DFT-r2SCAN run on Sr₂La₂NiW₂O₁₂ (space group R3̄m), pressure: 10 GPa finished: net magnetization = 0.11 Bohr magnetons per atom; vs observed: Sr2La2NiW2O12 (R-3) at ambient pressure: saturation moment per atom 0.1016 μB (powder, 2 K, SQUID saturation magnetization)
HISS run on Ni₂AuZn (space group P4/mmm), pressure: 2.5 GPa (remark: doubtful: the cell isn't fully relaxed) finished: net magnetization = 0.50 Bohr magnetons per atom
BEEF-vdW run on ZnV₂O₄ (space group I4₁/amd), biaxial ε_∥ = +2%, (100) plane finished: net magnetization = 0.00 Bohr magnetons per atom
DFT (LDA) run on Ir6CoNi (space group C2/m), spins 120° spiral finished: net magnetization = 0.00 Bohr magnetons per atom
DFT-PBEsol run on NbCo₂ (space group P6₃/mmc), biaxial ε_∥ = +0.8%, (0001) plane finished: net magnetization = 0.30 Bohr magnetons per atom
DFT-r2SCAN run on defect chalcopyrite manganese selenogallate, up-down-up-down spin configuration finished: net magnetization = 0.00 Bohr magnetons per atom
DFT-PBEsol run on MnRuBi3 (space group Cmmm) finished: net magnetization = 0.75 Bohr magnetons per atom
r²SCAN+D3(BJ) run on AlVSe₄ (space group P2/m) finished: net magnetization = 0.08 Bohr magnetons per atom